We ran DFT-PBEsol on rhombohedral YHfN2 [R-3m] and found that its ΔEf is -2.0 eV per atom. When Pb4Mg2Se5Te [P-3m1] is calculated with vdW-DF3-opt2, the ΔEf is -0.7 eV per atom. When monoclinic ordered TaSi0.5Ge1.5 [C2] is calculated with DFT-PBEsol, the ΔEf is -0.3 eV per atom. When hexagonal manganese ditelluride (MnTe2) [P63mc] is calculated with r2SCAN+rVV10, the ΔEf is -0.4 eV per atom. As measured, MnTe2 (Pa-3) has a formation enthalpy of -125.6 kJ/mol. When trigonal Y3TiSn2N2 [P3m1] is calculated with PET-OMat-S (machine-learned potential), the ΔEf is -1.1 eV per atom. When tetragonal V2Ir3Zn [P4/mmm] is calculated with vdW-DF3-opt1 (remark: doubtful: it includes the strain energy of another functional's geometry), the ΔEf is -0.4 eV per atom. We ran r2SCAN+rVV10 on tetragonal MoNi4 [I4/m] and found that its ΔEf is 0.0 eV per atom. We ran DFT-PBEsol on Fe4Ni2GaPb [P-4m2] and found that its ΔEf is 0.1 eV per atom. When MgSn2Bi2 [R-3m] is calculated with PBEsol+SOC (remark: doubtful: it includes the strain energy of another functional's geometry), the ΔEf is 0.0 eV per atom. We ran WC on orthorhombic LaInHgSe3 [Cmcm] and found that its ΔEf is -1.0 eV per atom. We ran MACE-MPA-0 (machine-learned potential) on Y4Hf3Zr3O18 [Cm] and found that its ΔEf is -3.5 eV per atom. We ran rMS-RPBEl on monoclinic La2V2B3 [C2/m] (remark: doubtful: it includes the strain energy of another functional's geometry) and found that its ΔEf is 0.0 eV per atom. When tetragonal tungsten digermanide (WGe2) [I4/mmm] is calculated with hybrid DFT (HSE06) (remark: doubtful: it includes the strain energy of another functional's geometry), the ΔEf is 0.1 eV per atom. When Fe2AsCl [R3m] is calculated with DFT-PBEsol, the ΔEf is 0.1 eV per atom. We ran LAK on CsS3F [R3m] and found that its ΔEf is -0.7 eV per atom. We ran MS2 on rhombohedral Al3S2 [R-3m] and found that its ΔEf is -0.4 eV per atom. When tetragonal Ti2Ru4Ni2B [I4/mmm] is calculated with DFT (r2SCAN), the ΔEf is -0.4 eV per atom. When rhombohedral RuCu3Al3 [R3m] is calculated with MACE-MPA-0 (machine-learned potential), the ΔEf is -0.1 eV per atom. When orthorhombic cesium lead triiodide (CsPbI3) [Cmcm] is calculated with hybrid DFT (HSE06), the ΔEf is -1.2 eV per atom. In the lab, CsPbI3 (Pnma) shows a formation enthalpy of -538.9 kJ/mol, or -1.117 eV/atom (solution calorimetry in DMSO). When cubic MnPd2Ga [Fm-3m] is calculated with DFT (r2SCAN), the ΔEf is -0.6 eV per atom. In experiments on MnPd2Ga (Fm-3m), the formation enthalpy is -218 kJ/mol (L21). We ran DFT (LDA) on Mn5Tl2Al [I4/mmm] (remark: not the ground state; doubtful: it includes the strain energy of another functional's geometry) and found that its ΔEf is 0.4 eV per atom. When Au2Bi3 [P63/mmc] is calculated with PET-OMat-S (machine-learned potential), the ΔEf is 0.0 eV per atom. When cubic Pb2ScBiO6 [Fm-3m] is calculated with DFT (LDA), the ΔEf is -1.9 eV per atom. When monoclinic La3AsOS2 [C2/m] is calculated with MACE-MPA-0 (machine-learned potential), the ΔEf is -2.3 eV per atom.